First-principles data

With DFT (r2SCAN), we obtain for a (11-20)-cut slab of CdSiAs2 (~8 Å thick, indexed on the ordered crystal's axes, outermost As replaced by Bi) an EA of 4.22 eV.
With DFT (r2SCAN), we obtain for a (110)-oriented surface of vacancy-ordered double perovskite PtCs2Br6 in #225 (slab thickness = 7.5 Å) an EA of 4.78 eV.
Calculations on the (110) surface of thortveitite (Sc2Si2O7) in C2/m (10.2 Å film) with DFT (LDA) yield an EA of 3.47 eV.
With RPBE, we obtain for a (11-20)-oriented surface of rhombohedral ordered Sn0.25Si0.75 in #160 (6.1 Å film with H-terminated surfaces) an EA of 3.17 eV.
Calculations on a (100)-oriented surface of orthorhombic AlRbO2 in #33 (slab thickness = 8.5 Å) with DFT (PBEsol) yield an EA of 0.70 eV.
Calculations on a sheet of ε-InSe in P-6m2 (2 layers) with r²SCAN+rVV10 yield an EA of 4.47 eV. As measured, InSe (layered, R3m) has an electron affinity of 4.45 eV (few layers).
Calculations on a (10-10)-oriented surface of wurtzite ZnS in #186 (slab thickness = 13.1 Å) with HSE06@PBE yield an EA of 3.36 eV. Experimentally, ZnS (phase not stated) has an electron affinity of 3.8 eV.
With DFT (PBEsol), we obtain for the (010) surface of In2Ga2As3Sb in Cm (8.5 Å film) an EA of 3.95 eV.
With DFT (PBEsol), we obtain for a nanosheet of trigonal HfSSe in #164 (4-layer) an EA of 5.28 eV.
Calculations on a (110)-oriented surface of B1 AlN (slab thickness = 5.7 Å) with PBE+D3(BJ) yield an EA of 3.79 eV. Experimentally, AlN (wurtzite, P63mc) has an electron affinity of 1.9 eV (298 K).
With revPBE, we obtain for a (010)-oriented surface of orthorhombic ordered Hf0.5Ti0.5O2 in #18 (slab thickness = 7.6 Å) an EA of 3.52 eV.
With rev-vdW-DF2, we obtain for a sheet of GeSb2Te4 in R3m (1 layer) (remark: doubtful) an EA of 4.94 eV.
Calculations on a (110)-oriented surface of nantokite (CuCl) (slab thickness = 9.4 Å) with DFT (r2SCAN) yield an EA of 3.89 eV.
Calculations on a (010)-oriented surface of monoclinic ZnLi2GeO4 in #12 (slab thickness = 5.8 Å) with DFT (PBEsol) yield an EA of 3.59 eV.
With DFT (PBE), we obtain for a (111)-oriented surface of antifluorite K2S (slab thickness = 17.0 Å) an EA of 1.11 eV.
With rev-vdW-DF2, we obtain for a nanosheet of rhombohedral NiO8Cl2 in #148 (2-layer) an EA of 6.67 eV.
Calculations on a (11-20)-oriented surface of trigonal ErLaO3 in #156 (slab thickness = 3.8 Å) with DFT (PBE) yield an EA of 3.15 eV.
Calculations on the (11-20) surface of CdHg4Te5 in R3m (6.9 Å film) with DFT (PBEsol) yield an EA of 4.11 eV.
With DFT (r2SCAN), we obtain for the (110) surface of zinc-blende SiGe in F-43m (6.0 Å film, hydrogen-capped) an EA of 3.11 eV.
With PBE0@PBE, we obtain for a (11-20)-oriented surface of alpha-GeTe in #160 (slab thickness = 8.5 Å) an EA of 3.65 eV. Experiment gives GeTe (R3m) an electron affinity of 4.2 eV (2e+20 carriers per cm³, from Al-Al2O3-GeTe junction, tunnelling).
With DFT (LDA), we obtain for a (100)-oriented surface of tetragonal Ca4PSbO in #107 (slab thickness = 4.5 Å) an EA of 0.64 eV.
With WC, we obtain for a (010)-oriented surface of orthorhombic ordered NbAs0.5P0.5 in #44 (slab thickness = 3.4 Å) an EA of 4.93 eV.
Calculations on a nanosheet of trigonal ordered GaSe0.5S0.5 in #164 (3-layer) with HSEsol (remark: doubtful) yield an EA of 3.91 eV.
With DFT (PBE), we obtain for a (11-20)-oriented surface of rhombohedral ordered Ga0.6Al0.4P in #160 (slab thickness = 5.8 Å) an EA of 5.00 eV.